Simulation summary

Formula	Symmetry	System	Method	Mean atomic volume [Å3/atom]	measured
Mg2SO4	P2/c	-	rev-vdW-DF2	15.4	-
MgSiB4	P6/mmm	-	MACE-MPA-0 (machine-learned potential)	8.9	-
chromium mononitride	I4/mmm	(110) plane strained biaxially by -1%	DFT-r2SCAN	8.8	unstrained CrN (Fm-3m): volume = 8.92 Å³/atom (diffraction)
CsKCa2Bi2	P4mm	-	DFT-r2SCAN	43.6	-
stannite Cu2CdSiTe4	I-42m	-4.5% biaxial strain in the (100) plane	DFT-r2SCAN	26.9	-
Hf2Cr3Si	P63/mmc	-	MACE-MPA-0 (machine-learned potential)	14.9	-
Hf3Zr2N4	C2/m	-1.2% biaxial strain in the (001) plane	DFT-r2SCAN	12.8	-
Hf5Ge3	P63/mcm	-1% biaxial strain in the (0001) plane	PET-OMat-S (machine-learned potential)	18.9	-